Computed values

## MgCd2Se3 (P3m1)
GGA-PBEsol results
CBM effective mass: 0.09 m₀

## Pt (R-3m), -2% biaxial strain in the (0001) plane
TM results
volume: 14.8 Å³/atom
experiment: unstrained Pt (Fm-3m): volume = 15.08 Å³/atom (diffraction)